Calculated properties

crystal & symmetry & case & method & remark & calculated band gap [eV] & measured \\
\hline
spinel silicon nitride & - & +3% uniaxial strain along [111] & DD-r²SCANH & - & 5.06 & unstrained Si3N4 (cubic spinel, Fd-3m): band gap 4.8 eV (powder, soft X-ray absorption and emission spectroscopy) \\
La$_{3}$NiO & Pm$\bar{3}$m & - & vdW-DF2 & - & 0.00 & - \\
scandium(III) selenide & R$\bar{3}$ & - & LDA (VWN) & - & 0.87 & Sc2Se3 (Fddd): band gap 2.13 eV \\
copper(III) oxide & Fdd2 & on the lattice of Ag2O3 & PBEsol0 & - & 1.96 & - \\
Al$_{2}$W & Cmcm & at 3 GPa & optB86b-vdW & - & 0.00 & - \\
CsF$_{6}$GaZn & P312 & - & DSH & - & 11.81 & - \\
Cu$_{2}$Ga$_{3}$La & P6/mmm & - & HSEsol & - & 0.00 & - \\
O$_{4}$WZr & Imm2 & - & DFT-PBEsol & - & 0.00 & - \\
PdPt$_{4}$ & R$\bar{3}$m & - & hybrid DFT (HSE06) & - & 0.00 & - \\
In$_{2}$La & Fd$\bar{3}$m & - & OFR2 & - & 0.00 & - \\
BeS$_{2}$Te$_{2}$Zn$_{3}$ & C2 & - & BLYP & - & 1.96 & - \\
BHg$_{2}$LiSe$_{4}$ & I$\bar{4}$ & -1.5% biaxial strain in the (001) plane & DFT (r2SCAN) & - & 1.18 & - \\
Ag$_{2}$HfIn & P2/m & - & hybrid DFT (HSE06) & - & 0.00 & - \\
AgInSe2 & P-4m2 & on the lattice of AgGaSe2 & hybrid DFT (HSE06) & - & 0.94 & unstrained AgInSe2 (I-42d): band gap 1.2 eV (powder, optical band gap) \\
Ba3BeN2Se & P4/mmm & - & mBEEF & - & 0.44 & - \\
Bi2S2Te & C2/m & +1.5% uniaxial strain along [100], other dimensions held & DFT-PBEsol & - & 1.04 & - \\
Hf2Pd3Ag & P4mm & +0.5% uniaxial strain along [001] & HSEsol+SOC & - & 0.00 & - \\
InTaSe4 & P2/c & +2% uniaxial strain along [100] & HISS+SOC & - & 0.44 & - \\
AlC$_{2}$Zr & P4/mmm & - & DFT-PBEsol & - & 0.00 & - \\
CaNiIn2 & Cmcm & - & DFT (r2SCAN) & - & 0.00 & - \\
In$_{7}$P$_{6}$Sb & R3m & - & r²SCAN+SOC & - & 0.00 & - \\
Cl$_{6}$CsPbTl & P312 & - & HSE12 & - & 3.41 & - \\
AsBi$_{3}$Ga$_{4}$ & P$\bar{4}$3m & - & HISS & - & 0.00 & - \\
I$_{6}$VZr & P$\bar{3}$1m & - & revPBE0 & not the ground state & 2.32 & - \\